First-principles data

When SiMoO5 (#38) is calculated with PBEsol, the cell volume per atom is 11.2 Å³ per atom.
When AuInSn (Amm2) (-2% uniaxial strain along [001]) is calculated with PBEsol, the cell volume per atom is 23.8 Å³ per atom.
When TaTiRu2 (#123) is calculated with MACE-MPA-0 (machine-learned potential) (remark: without LO-TO splitting), the top zone-centre optical mode is 269 cm⁻¹.
When SrMg2N2 (#99) (under uniaxial strain of -0.5% in the [100] direction) is calculated with B3LYP, the calculated lowest direct band-gap energy E_dir is 2.870 eV.
We ran PBE on copper(I) gallium oxide (#156) (at p = 4 GPa) and found that its cell volume per atom is 12.0 Å³ per atom. Measurements on CuGaO2 (R-3m) at ambient pressure find a volume of 11.32 Å³/atom (diffraction).
We ran PBE on ScGa2Al3N6 (Cm) and found that its crystal density is 4.156 g cm⁻³, its mean NN distance is 1.932 Å, its lattice parameter a is 11.69 Å, its lattice parameter b is 3.219 Å, its lattice parameter c is 7.640 Å and its cell angle beta (conventional cell) is 103.8 °.
We ran MACE-MPA-0 (machine-learned potential) on hafnium(IV) silicate (#166) and found that its cell volume per atom is 22.9 Å³ per atom. In the lab, HfSiO4 (I41/amd) shows a volume of 10.73 Å³/atom (diffraction).
When Co2NiCu3 (P-3m1) is calculated with MACE-MPA-0 (machine-learned potential), the elastic tensor component C44 is 50.20 GPa, the polycrystalline Poisson's ratio ν (Hill average) is 0.317, the longitudinal sound velocity vl (polycrystalline) is 5.224 km s⁻¹, the transverse elastic wave velocity in the polycrystal is 2.705 km s⁻¹ and the elastic Debye temperature θD is 400.7 K.
We ran PBEsol on GeSiO4 (#20) (uniaxial strain ∥ [001]: +2%, transverse dimensions constant) and found that its energy difference ΔE with respect to the unstrained lattice is 0.784 meV/atom and its σ (uniaxial, tension positive) is 0.926 GPa.
When GaAl2P2As (#44) is calculated with PBEsol, the cell volume per atom is 21.2 Å³ per atom.
When Bi2MnFeO6 (#146) (+3% equibiaxial strain in (0001)) is calculated with LAK, the net spin moment is 0.75 Bohr magnetons per atom.
We ran PBE+U on V2Mn2O3F9 (#1) and found that its net spin moment is 0.56 Bohr magnetons per atom.